Computed values

Calculations on Ni4GeSi3 (Amm2) with AM05 yield a density of states within about 0.4 eV of the Fermi level of 0.302 states/eV per atom.
Calculations on the (10-10) surface plane of 6H-zinc(II) sulfide (7.7 Å film) with SevenNet-0 (machine-learned potential) yield a surface energy of 0.8 J/m2.
Calculations on the (1 0 0) surface plane of NiRu2Si6 (Immm, orthorhombic) (3.9 Å film) with GGA-PBEsol yield a work function of 4.8 eV.
Calculations on the (0 1 0) surface plane of marcasite sodium hyperoxide (5.6 Å film) with r²SCAN yield a theoretical band gap of 0.0 eV.
With GGA-PBE, we obtain for the (1 1 0) surface plane of TiZrN2 (P4/mmm, tetragonal) (4.5 Å film) a density of states within about 0.2 eV of the Fermi level of 0.572 states/eV per atom.
Calculations on the (11-20) surface of hcp Ag (P63/mmc) (4.4 Å film) with SCC-DFTB (tight binding) yield a theoretical band gap of 0.0 eV. As measured, bulk Ag (Fm-3m) has a band gap of 0 eV (a metal, no gap).
Calculations on Pb5S4Te (R-3m, rhombohedral) with PET-OMat-S (machine-learned potential) (remark: without LO-TO splitting) yield a highest zone-center phonon of 221 cm-1.
With HSE, we obtain for the Pb_Ga defect (next to 1 Al and 3 Se) in a sheet of Ga2Al4Te3Se3 (25% Pb) (remark: doubtful) a net spin moment of the cell of 1 μB.
Calculations on the (1 0 0) surface plane of NbCuO3 (C2/m, monoclinic) (5.1 Å film) with GGA-PBE yield a surface energy of 0.2 J/m2.
Calculations on the (1 1 0) surface plane of ZnCuNiTi (P4mm, tetragonal) (4.3 Å film) with GGA-PBEsol (remark: doubtful: it includes the strain energy of another functional's geometry) yield a surface energy of 1.6 J/m2.
Calculations on the Bi_Ge defect in GeSi9 (R3m, rhombohedral) (1 in 4) with AM05 (remark: doubtful: it includes the strain energy of another functional's geometry) yield a substitution energy of 1.6 eV.
With vdW-DF-cx, we obtain for Al3B3N3Sb2P (P-62m, hexagonal) (remark: doubtful: it includes the strain energy of another functional's geometry) a formation energy of 0.0 eV/atom.
Calculations on the (0 0 1) surface plane of molybdenum (9.4 Å film) with PW91 yield a density of states within about 0.2 eV of the Fermi level of 0.941 states/eV per atom.
Calculations on TiBr3Cl (C2, monoclinic) with HSE (remark: doubtful: it includes the strain energy of another functional's geometry) yield an energy of mixing from TiCl4 and TiBr4 in the C2/c structure of 2.696 meV/atom.
Calculations on the (11-20) surface plane of WZrC2 (P-6m2, hexagonal) (7.6 Å film) with GGA-PBEsol yield a mean distance to the nearest neighbour of 2.111 Å, a distance between the film's outermost nuclei of 6.371 Å and a shortest distance between two atoms of 1.982 Å.
With PBE+D3, we obtain for the neutral Sb_Bi defect (site 1 of 2) in a sheet of InBi2SbTe6 (20-atom cell, from the pure elements) (remark: doubtful: it includes the strain energy of another functional's geometry) a formation energy of 0.2 eV.
Calculations on a two-dimensional (2D) nanosheet of gamma-indium(II) selenide (R3m, rhombohedral) (2 layers) with PBE+D3(BJ) yield an ionization potential of 5.6 eV.
Calculations on Hf3ZrO8 (Cmmm, orthorhombic) with DFT-LDA yield a theoretical smallest direct gap of 3.576 eV.
With r²SCAN, we obtain for WNbV2O8 (Imm2, orthorhombic) (remark: doubtful: it includes the strain energy of another functional's geometry) a formation energy of -2.6 eV/atom.
Calculations on the In_Zr defect in ZrHfS4 (P21/m, monoclinic) (1 in 4) with PET-OMat-S (machine-learned potential) yield a substitution energy of 4.5 eV.
With GGA-PBEsol, we obtain for the (1 1 1) surface plane of carbon (Fd-3m, cubic) (10.3 Å film, hydrogen-capped) an electron affinity of 0.8 eV.
With GGA-PBEsol, we obtain for the (1 0 0) surface plane of NbCuCs2Se4 (Fddd, orthorhombic) (5.7 Å film) a surface energy of 0.8 J/m2.
With LDA (VWN), we obtain for the (1 1 1) surface plane of L12 Zn3Ti (Pm-3m, cubic) (8.9 Å film) a density of states within about 0.2 eV of the Fermi level of 0.821 states/eV per atom.
Calculations on a neutral Te-on-S antisite (site 1 of 3) in a sheet of Hf2Te3S3 (under +1% of biaxial strain in its plane, 32-atom cell) with GGA-PBEsol (remark: doubtful) yield a work function of 4.9 eV.